Calculated properties

compound & space group & case & functional & result & lab value \\
\hline
Sb3Se2 & R-3m, #166 & - & r2SCAN+D3(BJ) & lattice parameter along the a axis 4.076 Å; unit-cell parameter c 28.89 Å & - \\
AgGaTe2 & I-42d & Rh substituting for Ag, 1 in 8 & DFT-r2SCAN & lattice parameter along the a axis 6.326 Å; unit-cell parameter c 12.11 Å; avg. dopant–NN distance (4 neighbors) 2.603 Å; relative change in volume per atom -1.182 % & - \\
Y4Au5In & P4/mmm, #123 & - & DFT-r2SCAN & lattice parameter along the a axis 3.581 Å; unit-cell parameter c 17.58 Å; theoretical density 10.72 g/cm^3; nearest-neighbor distance averaged over all atoms 3.055 Å; smallest interatomic separation 3.004 Å & - \\
Ru5Rh3Co4 & P3m1, #156 & - & DFT-PBEsol & lattice parameter along the a axis 2.649 Å; unit-cell parameter c 24.76 Å & - \\
LaRhAsO & P4/nmm & - & DFT-r2SCAN & lattice parameter along the a axis 4.112 Å; unit-cell parameter c 8.625 Å; theoretical density 7.576 g/cm^3; nearest-neighbor distance averaged over all atoms 2.413 Å; smallest interatomic separation 2.383 Å & a = 4.123 Å \\
Co3Cu5 & Fmmm, #69 & - & DFT-r2SCAN & lattice parameter along the a axis 4.927 Å; unit-cell edge length b 7.516 Å; unit-cell parameter c 9.806 Å; theoretical density 9.046 g/cm^3; nearest-neighbor distance averaged over all atoms 2.426 Å; average distance d_avg from Co to the 12 nearest atoms 2.522 Å & - \\
IrP2 & P21/c & Fe substituting for Ir, 1 in 12 & DFT-r2SCAN & lattice parameter along the a axis 5.742 Å; unit-cell edge length b 5.789 Å; unit-cell parameter c 5.845 Å; avg. dopant–NN distance (6 neighbors) 2.275 Å; relative change in volume per atom -1.163 % & - \\
CaMg2Pt & Pnma, #62 & - & DFT-r2SCAN & lattice parameter along the a axis 7.914 Å; unit-cell edge length b 7.929 Å; unit-cell parameter c 5.675 Å & - \\
Fe2TlSnO6 & R3, #146 & As_Sn center, on 1 of 4 sublattice sites & DFT-r2SCAN & lattice parameter along the a axis 5.342 Å; unit-cell parameter c 14.32 Å; avg. dopant–NN distance (6 neighbors) 1.869 Å; relative change in volume per atom 0.228 % & - \\
Zr4InN2 & Cmcm, #63 & Cd_In center, on 1 of 4 sublattice sites & DFT-r2SCAN & lattice parameter along the a axis 3.416 Å; unit-cell edge length b 11.43 Å; unit-cell parameter c 11.85 Å; avg. dopant–NN distance (6 neighbors) 2.869 Å; relative change in volume per atom -0.230 % & - \\
Zr4AgZn & P4/mmm, #123 & - & DFT-r2SCAN & lattice parameter along the a axis 3.278 Å; unit-cell parameter c 11.63 Å & - \\
PdNb2S6 & C2/m, #12 & P_S center (site 1 of 3), on 1 of 18 sublattice sites & r2SCAN+D3(BJ) & lattice parameter along the a axis 11.82 Å; unit-cell edge length b 3.253 Å; unit-cell parameter c 9.966 Å; avg. dopant–NN distance (3 neighbors) 2.490 Å; relative change in volume per atom -0.385 % & - \\
TiAuAl2 & P4/mmm & Zr substituting for Ti, 12.5% Zr & DFT-r2SCAN & lattice parameter along the a axis 4.068 Å; unit-cell parameter c 3.851 Å; avg. dopant–NN distance (12 neighbors) 2.873 Å; relative change in volume per atom 1.379 % & - \\
LaNiGa & P63/mmc & - & DFT-r2SCAN & lattice parameter along the a axis 4.267 Å; unit-cell parameter c 8.108 Å & - \\
hexagonal palladium monotelluride & - & - & DFT-r2SCAN & lattice parameter along the a axis 4.181 Å; unit-cell parameter c 5.741 Å & a = 4.135, c = 5.674 Å (NiAs type) \\
TiAu2 & I4/mmm, #139 & Pd_Au center, on 1 of 18 sublattice sites & DFT-r2SCAN & lattice parameter along the a axis 3.427 Å; unit-cell parameter c 8.562 Å; avg. dopant–NN distance (10 neighbors) 2.801 Å; relative change in volume per atom -0.681 % & - \\